[HSE06] BeCdSiO4 (I-4): computed band gap = 4.83 eV
[r2SCAN+D4] C4H6O2 (P21/c), at 6 GPa: volume = 6.7 Å³ per atom; vs experimental value: C4H6O2 (P21/c) at ambient pressure: volume = 8.96 Å³/atom (180 K, diffraction)
[LDA] CsRbF4 (I41/amd) (remark: doubtful: it includes the strain energy of another functional's geometry): energy relative to the Cmmm order = -51.38 meV/atom
[optB86b-vdW] NiAg4 (Immm) (remark: doubtful: it includes the strain energy of another functional's geometry): formation energy = 0.13 eV per atom
[B3LYP] rutile TiO2 (P42/mnm): computed band gap = 3.59 eV; vs experimental value: band gap = 3.05 eV (rutile)
[rSCAN] Al3In2N5 (Immm) (remark: doubtful): electron effective mass = 0.23 electron masses
[BLYP] aluminum oxide chloride, sheet, in the VOCl lattice: electron affinity = 2.59 eV
[HSE06] Ag2CuIn2 (I4/mmm): formation energy = 0.03 eV per atom
[r²SCAN] Ag2BaO3SeSi (Cmm2, #35), (100) biaxial strain, ε = +1%: energy relative to the unstrained cell = 0.955 meV/atom, mean in-plane stress, positive in tension = 0.844 GPa
[r²SCAN] B19 IrW, uniaxially strained by -1.2% along [001]: lattice constant a = 4.468 Å, lattice constant b = 2.775 Å, lattice constant c = 4.769 Å, density = 21.12 g/cm³, mean distance to the nearest neighbour = 2.725 Å, shortest distance from Ir to its first shell of neighbours = 2.725 Å; vs experimental value: IrW (Pmma): a = 4.452, b = 2.76, c = 4.811 Å (diffraction, on the paper's own axes)
[r²SCAN] As2CsLi4Rb (Pmm2, #25) (remark: doubtful: it includes the strain energy of another functional's geometry): formation energy = -0.70 eV per atom
[r²SCAN] MnO3Pb2 (P-3m1, #164): density = 9.711 g/cm³, mean distance to the nearest neighbour = 2.309 Å, lattice constant a = 3.225 Å, lattice constant c = 9.820 Å, mean distance from the Pb site to its 6 nearest neighbours = 2.725 Å
[MACE-MPA-0 (machine-learned potential)] AuCuY4Zn2 (Pmm2, #25): bulk modulus = 66 GPa
[HISS] Ba3HfSb6Zr2 (C2/m, #12): density of states within about 0.4 eV of the Fermi level = 0.136 states/eV per atom
[r2SCAN+rVV10] TaNbNi4 (P-3m1) (remark: doubtful: it includes the strain energy of another functional's geometry): formation energy = -0.20 eV per atom
[GGA-PBEsol] Al6LaMn (P4/mmm, #123), spin-restricted: volume = 18.7 Å³ per atom
[LDA] Ge5C7 (Cm): formation energy = 0.99 eV per atom
[HSE06] BiN3W (R3c, #161): computed band gap = 1.90 eV
[optB88-vdW] CoRh4 (I4/m, #87) (remark: doubtful: it includes the strain energy of another functional's geometry): formation energy = 0.04 eV per atom
[vdW-DF-cx] Al3Ir2Mn (P4/mmm, #123), (110) biaxial strain, ε = -2.4%: magnetic moment = 0.25 μB per atom
[r²SCAN] PtTi (C2/m, #12): density of states within about 0.4 eV of the Fermi level = 0.970 states/eV per atom, energy relative to the P213 structure = -39.00 meV/atom
[GGA-PBEsol] Ag3Pt2 (I4/mmm, #139): lattice constant a = 2.780 Å, lattice constant c = 20.51 Å, density = 14.96 g/cm³, mean distance to the nearest neighbour = 2.780 Å
[GGA-PBEsol] Cu8W (I4/mmm, #139) (remark: without LO-TO splitting): highest zone-center phonon = 272 cm⁻¹
[mBEEF] CuLa2O6Pd (R-3, #148), (0001) biaxial strain, ε = +2%: volume = 12.5 Å³ per atom
[SevenNet-l3i5 (machine-learned potential)] Fe5NiSi2 (P-4m2, #115): elastic constant C44 = 124.6 GPa, Poisson's ratio (Hill average) = 0.407, longitudinal speed of sound in a polycrystal = 6.022 km/s, transverse speed of sound in a polycrystal = 2.388 km/s, elastic Debye temperature = 362.7 K
[GGA-PBEsol] FeMn2MoO6 (R3, #146) (remark: doubtful: the run may have ended in a false, metastable or unconverged electronic or spin state): volume = 10.0 Å³ per atom
[r2SCAN+D3(BJ)] HfS4Se4Ti2Zr (C2/m, #12): volume = 22.2 Å³ per atom
[GGA-PBEsol] cubic perovskite barium ruthenium trioxide (Pm-3m, #221), pressure: 12 GPa (remark: doubtful): longitudinal speed of sound in a polycrystal = 6.846 km/s, transverse speed of sound in a polycrystal = 3.594 km/s, elastic Debye temperature = 525.0 K
[rSCAN] simple cubic elemental antimony: volume = 29.7 Å³ per atom; vs experimental value: volume = 31.55 Å³/atom (diffraction)
[r²SCAN] AlNa2NiO4 (P2/m, #10), pressure: 2 GPa (remark: not the ground state): volume = 9.4 Å³ per atom
[TASK] CrFrTe2 (R-3m, #166): magnetic moment = 0.75 μB per atom
[vdW-DF2] CrNi6W (Pmm2, #25), uniaxially strained by +1% along [010]: magnetic moment = 0.00 μB per atom